Calculated properties

We ran r²SCAN on HfNb2Mo8 [C2/m] and found that its width of hyperbolic range is 0.00 eV and its mean interband ε2 from 800 to 2500 nm is 46.
When Au3Sn2Bi [P21/m] is calculated with r²SCAN, the interband ε2 (0.5 eV) is 174, the interband ε2 (0.75 eV) is 82, the interband ε2 (1 eV) is 53, the interband ε2 (1.25 eV) is 48, the interband ε2 (1.5 eV) is 37 and the interband ε2 (2 eV) is 18.
When CH$_3$CeO$_7$S [P4$_3$] is calculated with r2SCAN+U shifted to the HSE06 gap, the refractive index at 589 nm (across c) is 1.63 and the refractive index at 589 nm (along c) is 1.61.
We ran r2SCAN+rVV10 on Br$_6$PdRb$_2$Sn [Fm$\bar{3}$m] and found that its states at the Fermi level is 0.19 per eV per atom.
When Nb$_9$Te$_8$ [P1] is calculated with r²SCAN, the states at the Fermi level per eV per atom of its element (Nb 4d) is 0.74, the states at the Fermi level per eV per atom of its element (Te 5s) is 0.009 and the states at the Fermi level per eV per atom of its element (Te 5p) is 0.17.
We ran r²SCAN on RuPd2Pt [P4mm] (remark: metallic, and in good metals electrons carry most of the heat) and found that its bulk over shear modulus is 2.41, its longitudinal sound speed is 5.03 km/s, its transverse sound speed is 2.60 km/s, its mean sound speed is 2.91 km/s, its Debye temperature is 354 K and its minimum lattice thermal conductivity is 0.95 W/(m K).
When Ag$_3$AlSr [Cmcm] is calculated with r²SCAN, the electrons per atom (filled shells, Ag 4d) is 9.8, the band centre from the Fermi level (filled shells, Ag 4d) is -5.13 eV, the electrons per atom (filled shells, Al 3p) is 2.8 and the band centre from the Fermi level (filled shells, Al 3p) is -3.06 eV.
When BaCsO$_4$Pa [I4mm] is calculated with r²SCAN, the quadrupole coupling size (Ba) is 42.2 MHz, the highest NQR line (Ba) is 21.1 MHz, the field gradient Vzz (Pa) is -10.9 ×10²¹ V/m² and the field gradient's asymmetry (Pa) is 0.00.
When Mn$_3$O$_6$Sr [Cc] is calculated with r2SCAN+U, the gap slope with pressure is -0.3 meV/GPa, the calculated gap slope with log volume is 0.03 eV, the calculated least direct gap slope with log volume is 0.35 eV, the log moment slope with log volume is 0.15 and the hydrostatic bulk modulus is 95.8 GPa.
We ran r²SCAN on PaS$_8$Zr$_4$ [R$\bar{3}$m] and found that its plasma frequency is 2.52 eV, its rms Fermi velocity is 3.76 ×10⁵ m/s, its resistivity times mean free path is 33.7 ×10⁻¹⁶ Ω m², its lowest plasma frequency is 0.71 eV, its highest plasma frequency is 3.05 eV and its resistivity times mean free path along best axis is 23.6 ×10⁻¹⁶ Ω m².
When InS$_3$Si [C2/m] is calculated with r2SCAN+rVV10, the hole mass (along b) is 1.3 m_e, the hole mass (at 22° from c) is 2.4 m_e and the hole mass (at 18° from [101]) is 4.4 m_e.
When Ti4V2In3C3 [C2/c] is calculated with r²SCAN, the volume is 14 Å³ per atom.
We ran r²SCAN on Al$_2$IrMg [Cmcm] and found that its bulk modulus is 96 GPa.
When GaIS [Pca2$_1$] is calculated with r2SCAN+rVV10, the calculated least direct gap is 2.63 eV and the calculated band gap with spin-orbit coupling is 2.35 eV.
We ran r2SCAN+rVV10 on Hg3CdH4 [Immm] and found that its permittivity at 633 nm (ε1) is 3.7 and its permittivity at 633 nm (ε2) is 5.4.
When Ca$_2$CoO$_5$Pd [Cmc2$_1$] is calculated with r2SCAN+U, the electron mass (along a) is 0.49 m_e and the electron mass (along c) is 0.72 m_e.
We ran r2SCAN with spin–orbit coupling on Ge$_2$O$_4$Sn [P4$_2$/mbc] and found that its valence spin splitting is 0.00 meV, its valence spin splitting coefficient α is 0.00 eV Å, its conduction spin splitting is 0.00 meV and its conduction spin splitting coefficient α is 0.00 eV Å.
We ran r²SCAN on BaInO$_6$SbSr [F$\bar{4}$3m] and found that its quadrupole coupling size (O) is 6.28 MHz and its highest NQR line (O) is 1.88 MHz.
When ordered Ba$_{0.4}$Sr$_{0.4}$Ca$_{0.2}$TiO$_3$ [Pm] is calculated with r²SCAN, the nearest neighbours (Ti–O) is 1.81 Å, the nearest neighbours (Ca–O) is 2.47 Å, the nearest neighbours (Sr–O) is 2.66 Å and the nearest neighbours (Ba–O) is 2.75 Å.
We ran r²SCAN on IO$_8$S$_2$Tl [C2/m] and found that its electron density of states mass is 5.9 m_e, its effective density of conduction states at 300 K is 3.6e+20 per cm³, its distance to the next conduction band is 0.51 eV, its hole mass is 4.9 m_e, its hole density of states mass is 8.6 m_e and its effective density of valence states at 300 K is 6.4e+20 per cm³.
When FeLi$_2$Mg$_2$MnO$_{16}$P$_4$ [P1] is calculated with HSE06, the calculated band gap is 3.4 eV.
We ran r²SCAN on P$_7$Ru$_{12}$Zr$_2$ [P$\bar{6}$] and found that its interband ε2 (0.5 eV) is 23, its interband ε2 (0.75 eV) is 37, its interband ε2 (1 eV) is 32, its interband ε2 (1.25 eV) is 29, its interband ε2 (1.5 eV) is 30 and its interband ε2 (2 eV) is 28.
When Ag$_3$MgSn$_4$Sr$_2$ [P$\bar{4}$m2] is calculated with r²SCAN, the unscreened plasma energy of free electrons is 4.37 eV, the least unscreened plasma energy over polarisations is 3.08 eV, the lowest plasmon is 11.73 eV, the sunlight absorbed by an opaque piece is 43 %, the daylight through a 10 nm film is 36 % and the width of hyperbolic range is 0.00 eV.
When Ge$_2$La$_5$Ni [Pbam] is calculated with r²SCAN, the field gradient Vzz (Ni) is 3.51 ×10²¹ V/m², the field gradient's asymmetry (Ni) is 0.92, the quadrupole coupling size (Ni) is 13.7 MHz, the highest NQR line (Ni) is 7.77 MHz, the field gradient Vzz (Ge) is -3.91 ×10²¹ V/m² and the field gradient's asymmetry (Ge) is 0.71.
When Cs$_6$I$_4$S [R$\bar{3}$c] is calculated with r2SCAN+rVV10, the electrons per atom (filled shells, Cs 5p) is 6.0, the band centre from the valence band top (filled shells, Cs 5p) is -8.62 eV, the electrons per atom (filled shells, S 3p) is 5.5, the band centre from the valence band top (filled shells, S 3p) is -0.07 eV, the electrons per atom (filled shells, I 5p) is 5.7 and the band centre from the valence band top (filled shells, I 5p) is -2.33 eV.
We ran r²SCAN on LaCuAl5 [P4/mmm] and found that its field gradient Vzz (La) is 3.15 ×10²¹ V/m², its field gradient's asymmetry (La) is 0.00, its quadrupole coupling size (La) is 15.7 MHz, its highest NQR line (La) is 3.36 MHz, its field gradient Vzz (Cu) is -0.73 ×10²¹ V/m² and its field gradient's asymmetry (Cu) is 0.00.
We ran r2SCAN+rVV10 on AuSb$_2$Te [R$\bar{3}$m] and found that its formation energy is 0.0 eV per atom.
We ran r2SCAN+U on Ba$_3$Fe$_2$O$_9$Ti [P6$_3$mc] and found that its bulk over shear modulus is 1.81, its longitudinal sound speed is 6.18 km/s, its transverse sound speed is 3.49 km/s, its mean sound speed is 3.88 km/s, its Debye temperature is 490 K and its minimum lattice thermal conductivity is 1.3 W/(m K).
We ran r²SCAN on CuIrS4 [P21/c] and found that its wavelength (dip in reflectance) is 500 nm and its reflectance (dip in reflectance) is 27 %.
When BaN$_2$ (barium pernitride) [I4/mmm] is calculated with r²SCAN, the states at the Fermi level is 0.086 per eV per atom.
When Al$_3$Ni$_3$ScZr$_2$ [Amm2] is calculated with r²SCAN, the mean Bader charge (Sc) is 1.54 e, the mean Bader charge (Zr) is 1.48 e, the mean Bader charge (Ni) is -2.38 e and the mean Bader charge (Al) is 0.89 e.
When LaSbOSe2 [P4/nmm] is calculated with HSE06, the calculated band gap is 0.1 eV. As measured, it has a band gap of 1.0 eV (powder, diffuse reflectance).